Simulation summary

| formula | symmetry | case | theory | remark | result | expt. |
|---|---|---|---|---|---|---|
| Cu2GeSe2S(010) | Imm2, no. 44 | - | r²SCAN | - | surface energy σ 0.29 J/m^2 | - |
| VIr3 | Pm-3m | (110) surface | PBEsol | - | surface energy σ 3.49 J/m^2 | - |
| calcium cadmium selenide Ca2Cd3Se5 | I-4m2, no. 119 | - | r2SCAN+rVV10 | - | contribution of {001} to the surface area of the equilibrium crystal shape (ECS) 4.2 % | - |
| Li2ZnSiS4 | I-42m, no. 121 | - | r2SCAN+rVV10 | - | magnetic moment 0.00 μ_B/atom | - |
| lithium barium sulfide Li2BaS2 | P-3m1, no. 164 | - | DD-RSH-CAM with spin-orbit coupling | - | theoretical energy gap 4.59 eV | - |
| La2Zn7Al | P-4m2 | - | r²SCAN | - | D_calc 6.49 g/cm³; energy relative to competing phases 4 meV per atom; E_coh per atom 2.57 eV/atom; DOS at EF 0.56 per eV per atom | - |
| BiSe2 (bismuth diselenide) | C2/m, no. 12 | (20-3) surface | r2SCAN+rVV10 | may be polar | surface energy σ 0.51 J/m^2 | - |
| magnesium indium gallium oxide MgInGaO4 | P4_122, no. 91 | - | HSE06 | - | ΔEf -2.08 eV/atom | - |
| Ag2W2O7 (silver pyrotungstate) | P-1, no. 2 | - | r²SCAN | - | cell volume per atom 13.7 Å³/atom | volume 13.88 Å³/atom (diffraction) |
| Cu2Al2Te3S | C2 | - | HSE06 | - | theoretical energy gap 2.10 eV | - |
| Ba8Zr3Sb4O24 | P-3m1, no. 164 | - | HSE06 | - | ΔEf -2.63 eV/atom | - |
| Hf4RuCu intermetallic | F-43m, no. 216 | (111) surface | r²SCAN | - | surface energy σ 2.09 J/m^2 | - |